DFT results

We ran r2SCAN+rVV10 on C4H7Al3FN2O12P3 (P-1) and found that its V/N is 11.7 Å³/atom. In the lab, it shows a volume of 11.90 Å³/atom (293 K, diffraction).
We ran r²SCAN on EuCl2F (C2/c) and found that its V/N is 21.9 Å³/atom.
We ran r²SCAN on orthorhombic TaNb2Sb (No. 40) and found that its V/N is 18.4 Å³/atom.
We ran r²SCAN on trigonal K3IrO5 (No. 152) and found that its V/N is 17.3 Å³/atom.
We ran r²SCAN on FePt4Au (P4/mmm) and found that its V/N is 15.2 Å³/atom.
We ran r²SCAN on rhombohedral Y2CoRu3 (No. 166) and found that its V/N is 17.1 Å³/atom.
When triclinic CsHg2InCl4 (No. 1) is calculated with r2SCAN+rVV10, the V/N is 32.0 Å³/atom.
We ran r2SCAN+U on orthorhombic LiCuPtO4 (No. 74) and found that its V/N is 11.0 Å³/atom.
We ran r2SCAN+rVV10 on monoclinic CsSrZnCl5 (No. 15) and found that its V/N is 33.0 Å³/atom.
We ran r2SCAN+rVV10 on trigonal CsCuOsBr6 (No. 149) and found that its V/N is 33.8 Å³/atom.
We ran r²SCAN on cubic HfCoRhSn (No. 216) and found that its V/N is 16.2 Å³/atom.
When tetragonal LaEuPd4P4 (No. 123) is calculated with r²SCAN, the V/N is 17.4 Å³/atom.